Simulation summary

- hexagonal cobalt monosulfide: SevenNet-0 (machine-learned potential) min. optical phonon freq. at Γ (imag. as negative) -38.77 cm-1
- GaBP2 (P-4m2, no. 115): PBEsol enthalpy of formation -0.21 eV/atom
- aluminum gallium zinc oxide AlGaZnO4 (R3m, no. 160): r2SCAN (remark: without LO-TO splitting) maximum zone-center phonon frequency (no LO-TO splitting) 751 cm-1
- Fe2PtPd intermetallic (P4/mmm, no. 123), +0.8% biaxial strain in the (001) plane: BLYP+SOC net magnetic moment μ 1.62 μB per atom
- Li6ZrSn intermetallic (Amm2, no. 38): GAM average volume per atom 19.7 Å³ per atom
- LuAu2In intermetallic (Fm-3m, no. 225): r2SCAN a 6.863 Å, volumetric mass density 14.05 g/cm^3, average distance from each atom to its closest neighbor 2.972 Å; vs measured: a = 6.822 Å (diffraction)
- ordered Mg0.5Zn0.25Cd0.25Te (Pm, no. 6): r2SCAN average volume per atom 32.8 Å³ per atom
- HRhSe2 (Pmn2_1, no. 31): HSE06+D3(BJ) min. optical phonon freq. at Γ (imag. as negative) 57.86 cm-1